Computed values

- Ga2Al3P5 (No. 8), under uniaxial strain of -0.75% in the [100] direction: rSCAN strain energy 0.617 meV atom⁻¹, tension-positive uniaxial stress -1.200 GPa
- B2SbAs (No. 8), under uniaxial strain of +2% in the [100] direction: PBEsol calculated direct gap Eg,dir 0.460 eV
- Rh5Al3 (Cmmm): r2SCAN volume per atom 13.5 Å³/atom
- YZnIn (No. 187): PET-MAD-S 1.6 (machine-learned potential) bulk modulus K 64 GPa
- Sb6AlN3As4 (No. 160): rMS-RPBEl (remark: doubtful: it includes the strain energy of another functional's geometry) formation energy per atom 0.37 eV atom⁻¹
- NbPtSe3Te (Cm): rev-vdW-DF2 DOS near EF (about ±0.2 eV) 0.576 states/eV per atom
- Ti3Si (No. 223): PET-OMat-S (machine-learned potential) bulk modulus K 120 GPa
- FeCu3F7 (Cmmm): PBEsol formation energy per atom -1.44 eV atom⁻¹
- BiSeBr (No. 11), keeping the BiSeCl lattice: HSE06+D3 mean nearest-neighbor separation 2.873 Å, mean distance between the bromine site and the 3 closest atoms 3.054 Å
- Ti5Te4 (No. 87): MACE-MPA-0 (machine-learned potential) formation energy per atom -0.28 eV atom⁻¹
- Ti6TaAl5 (No. 65): HSE06 formation energy per atom -0.36 eV atom⁻¹
- Sc5AlN6 (P4/mmm): PET-OMat-S+D3(BJ) (machine-learned potential) volume per atom 10.8 Å³/atom
- Pb4HgSe5 (No. 139): GFN1-xTB (tight binding) (remark: without LO-TO splitting) highest Γ-point phonon frequency 182 cm-1
- NaLiMnS2 (No. 8): r2SCAN+rVV10 calculated band-gap energy 2.35 eV
- Anh-B (Mg14Si5O24), (001) plane strained biaxially by +2%: PBEsol volume per atom 10.1 Å³/atom; vs lab value: unstrained Mg14Si5O24 (Pbam): volume = 9.72 Å³/atom (diffraction)
- Ti5Ga (No. 65): HSE06 Debye temperature from elastic wave velocities 445.4 K